Calculated properties

rhombohedral Ag3F4 in R-3m by r²SCAN+rVV10 → average volume per atom 14.3 Å^3/atom
tetragonal YTi2Al4 in I4/mmm by r²SCAN → average volume per atom 18.4 Å^3/atom
VP0.25Mo0.75O5 in P4/n, random alloy by r²SCAN+U+rVV10 → average volume per atom 12.3 Å^3/atom
rhombohedral SrZrN2 in R-3m by r²SCAN → average volume per atom 14.6 Å^3/atom
Al0.369Ga0.631P in F-43m, random alloy by r²SCAN → average volume per atom 20.4 Å^3/atom
CaRh0.75Ru0.25O3 in Pnma, random alloy by r²SCAN → average volume per atom 11.3 Å^3/atom
triclinic Cs2Ni(NO3)4 in P-1 by r²SCAN+U → average volume per atom 15.9 Å^3/atom
PbFCl-type CaIF by r²SCAN+rVV10 → average volume per atom 23.9 Å^3/atom
monoclinic Y2AlCrO6 in P21/c by r²SCAN+U → average volume per atom 10.6 Å^3/atom
schafarzikite-type MgSb2O4 by r²SCAN → average volume per atom 15.4 Å^3/atom
C15 YIr2 in Fd-3m by r²SCAN → average volume per atom 17.9 Å^3/atom; vs observed: volume = 17.58 Å³/atom (diffraction)
Mg0.733Tb0.267S in Fm-3m, random alloy by r²SCAN → average volume per atom 18.8 Å^3/atom